{"compound": "NaAgI6", "space_group": "P-1", "method": "PBEsol", "remark": "doubtful", "directionally averaged hole effective mass (harmonic mean) [m_0]": 0.252}
{"compound": "MnTa2Se4", "space_group": "C2/m", "method": "PBEsol+DMFT", "largest local d moment surviving at long times in the paramagnet [μB]": 4.079, "max. d-shell μ_inst [μB]": 4.155}
{"compound": "C10H6Cl2N2S2", "space_group": "P-1", "system": "at a pressure of 3 GPa", "method": "r²SCAN+rVV10", "directionally averaged hole effective mass (harmonic mean) [m_0]": 3.477}
{"compound": "MgBi2O6", "space_group": "C2/m", "method": "SCAN", "cell volume per atom [Å^3/atom]": 13.7}
{"compound": "B2 NiTi", "method": "r²SCAN-L", "cell volume per atom [Å^3/atom]": 13.5, "observed": "NiTi (P21/m): volume = 13.70 Å³/atom (diffraction)"}
{"compound": "Pd2CuSn", "space_group": "Fm-3m", "system": "at a pressure of 4 GPa", "method": "r2SCAN", "DOS within ~0.2 eV of EF [states/eV per atom]": 0.353, "average vF [10⁵ m/s]": 9.928, "enthalpy relative to the P4/mmm phase [meV atom⁻¹]": -34.95}
{"compound": "Rb4AgI5", "space_group": "Immm", "method": "PBEsol", "remark": "without LO-TO splitting", "ω_max(Γ) [1/cm]": 105}
{"compound": "Pd2CoIn", "space_group": "P4/mmm", "method": "HSE06", "DOS within ~0.2 eV of EF [states/eV per atom]": 0.208, "degree of spin polarisation around EF [%]": -19.26, "G_VRH [GPa]": 56.20, "Young's modulus (Voigt–Reuss–Hill average) [GPa]": 148.5, "second-order elastic constant C11 [GPa]": 191.3, "second-order elastic constant C12 [GPa]": 102.9}